Q: What does DD-r2SCANH with spin-orbit coupling give for silver metagermanate (Ag2GeO3) (P212121, no. 19)?
A: The calculated bandgap is 1.71 eV.
In experiments on Ag2GeO3 (phase not stated), the band gap is 1.8 eV.

Task: estimate the vdW-DF3-opt2 result for HfGeTe4 (Cmc21, no. 36).
Answer: calculated bandgap 0.20 eV
In the lab, it shows a band gap of 0.6 eV (UV-vis-NIR absorption).

Q: What does DFT (r2SCAN) give for Au13Li3 (Amm2, no. 38)?
A: The calculated bandgap is 0.00 eV.

Q: What does hybrid DFT (HSE06) give for NaBeAs (P63/mmc)?
A: The calculated bandgap is 1.98 eV.

Q: What does hybrid DFT (HSE06) give for Al2CuAgS4 (I-42m, no. 121)?
A: The calculated bandgap is 2.53 eV.

Q: What does rev-vdW-DF2 give for hexagonal Bi2Ge2Te5 (P-3m1, no. 164) (remark: without spin-orbit coupling)?
A: The calculated bandgap is 0.54 eV.

Q: What does hybrid DFT (HSE06) give for Mg3Si4O12 (Cc, no. 9)?
A: The calculated bandgap is 5.52 eV.

Q: What does hybrid DFT (HSE06) give for pyrochlore Mn2Y2O7?
A: The calculated bandgap is 2.71 eV.